DFT results

According to DFT (PBE), rhombohedral barium titanate (+2% equibiaxial strain in (0001)) has a theoretical band gap of 2.50 eV. Measurements on unstrained BaTiO3 (P4mm) find a band gap of 3.1 eV (powder, diffuse reflectance).